DFT results

Calculations on tetragonal Zn2PtCa in P4/mmm, tetragonal with DFT (r2SCAN) (remark: without LO-TO splitting) yield a highest optical phonon frequency at Γ of 260 cm⁻¹.

Calculations on tetragonal ruthenium tetraoxide in I-42m, tetragonal (at 3 GPa) with HSE06+D3 yield a softest optical mode frequency at q = 0 (negative if unstable) of 122.4 cm⁻¹.

With SevenNet-0 (machine-learned potential), we obtain for triclinic Rh2Ta in P-1, triclinic a V/N of 15 A^3/atom.

With r2SCAN-L, we obtain for orthorhombic NbTa2HfC4 in Pmm2, orthorhombic (using the HfTa2VC4 cell parameters) a N(E) within ~0.2 eV of E_F of 0.316 states/eV per atom.

With DFT (PBEsol), we obtain for HfRhPt in Imm2 a formation energy from the elements of -0.8 eV/atom.

Calculations on monoclinic MnMgSe2 in Cm, monoclinic with DD-r2SCANH (remark: not the ground state) yield a magnetic moment of 1.2 μB per atom.

Calculations on cubic InAlAgLa in F-43m, cubic with DFT (r2SCAN) yield a V/N of 23 A^3/atom.

Calculations on monoclinic InAuS4 in C2/m, monoclinic with DFT (r2SCAN) yield a softest optical mode frequency at q = 0 (negative if unstable) of -320.0 cm⁻¹.

Calculations on monoclinic GaAlIn2P2Sb2 in Pm, monoclinic with DFT-LDA yield a formation energy from the elements of -0.2 eV/atom.

With r2SCAN+SOC, we obtain for monoclinic In2BaTeSe3 in C2, monoclinic a direction-averaged hole mass m_h (harmonic mean) of 0.670 mₑ and a ΔE_mix vs. I422 BaIn2Te4 and I422 BaIn2Se4 of 11.62 meV per atom.

Calculations on Cd5S2Se3 in R3m (+0.5% biaxial strain in the (0001) plane) with vdW-DF2 yield an E_strain of 0.233 meV per atom and a ⟨σ_∥⟩ (tension positive) of 0.362 GPa.

With MACE-MPA-0 (machine-learned potential), we obtain for orthorhombic LiLaPbSeTe2 in Cmcm, orthorhombic a softest optical mode frequency at q = 0 (negative if unstable) of -26.80 cm⁻¹.

Calculations on rock-salt cadmium monosulfide (uniaxial strain ∥ [111]: +0.5%) with PBEsol+D3(BJ) yield a V/N of 19 A^3/atom. Experimentally, unstrained CdS (F-43m) has a volume of 24.81 Å³/atom (diffraction).

With DFT (PBEsol), we obtain for hexagonal dicobalt silicide in P-62m, hexagonal (using the Pd2Si cell parameters) (remark: without LO-TO splitting) a highest optical phonon frequency at Γ of 329 cm⁻¹.

With PET-OMat-S (machine-learned potential), we obtain for β-WB in Cmcm (-2.4% uniaxial strain along [010]) an E_strain of 7.535 meV per atom and a uniaxial stress σ (positive in tension) of -9.844 GPa.

Calculations on orthorhombic Ta2S5 in Cmmm, orthorhombic with SevenNet-0 (machine-learned potential) (remark: doubtful: it relaxed to a cell whose proportions differ from the given one's by over 8%; without LO-TO splitting) yield a highest optical phonon frequency at Γ of 414 cm⁻¹.

With optB88-vdW, we obtain for cubic Rh7Ti in Fm-3m, cubic a formation energy from the elements of -0.3 eV/atom.

Calculations on MgCdPb4S2Se4 in Cm with WC (remark: doubtful: it includes the strain energy of another functional's geometry) yield a formation energy from the elements of -0.6 eV/atom.

Calculations on tetragonal TaNa2CsS4 in I-42m, tetragonal with DFT (PBEsol) yield a static ε_r of 8.

With hybrid DFT (HSE06), we obtain for trigonal GaCdInF6 in P312, trigonal ((0001) biaxial strain, ε_∥ = +3.6%, ε_⊥ = 0) a calculated band gap of 3.9 eV.

Calculations on LiHgBr3 in C2/m (+1% biaxial strain in the (001) plane) with PBEsol+D3(BJ) yield an E_strain of 0.468 meV per atom and a ⟨σ_∥⟩ (tension positive) of 0.279 GPa.

With MS-B86bl, we obtain for rhombohedral AlGa4P2As3 in R3m, rhombohedral a calculated band gap of 1.3 eV.

Calculations on tetragonal SnTiS4 in I-4, tetragonal with DFT (r2SCAN) yield a calculated minimum vertical band gap of 1.579 eV.

With DFT (r2SCAN), we obtain for monoclinic Zr2P2O in C2/m, monoclinic (-2% biaxial strain parallel to (100)) a V/N of 18 A^3/atom.

With hybrid DFT (HSE06), we obtain for Ti3In in P4/mmm (remark: doubtful: it includes the strain energy of another functional's geometry) a formation energy from the elements of -0.1 eV/atom.

With DFT (r2SCAN), we obtain for cubic trilithium arsenide in Fm-3m, cubic a V/N of 14 A^3/atom. Experimentally, Li3As (P63/mmc) has a volume of 16.27 Å³/atom (diffraction).

With DFT (PBEsol), we obtain for tetragonal Cu2LiSbS4 in I-4, tetragonal a Hill shear modulus of 23.10 GPa, a VRH Young's modulus of 61.37 GPa, a C11 of 78.93 GPa, a C12 of 51.47 GPa, a C13 of 49.23 GPa and a C33 of 77.99 GPa.

With hybrid DFT (HSE06), we obtain for tetragonal AlNi2Y in P4/mmm, tetragonal (remark: doubtful: it includes the strain energy of another functional's geometry) a formation energy from the elements of -0.4 eV/atom.

Calculations on cubic ZnAuRuV in F-43m, cubic with DFT (r2SCAN) yield a V/N of 14 A^3/atom.

Calculations on monoclinic Pb4Ge3Sn in Cm, monoclinic with hybrid DFT (HSE06) yield a calculated band gap of 0.0 eV.

With PBEsol+SOC, we obtain for tetragonal ZnCo2Y3 in P4/mmm, tetragonal a magnetic moment of 0.1 μB per atom.

Calculations on LiMgPtAs in F-43m with DFT (PBEsol) yield a V/N of 15 A^3/atom.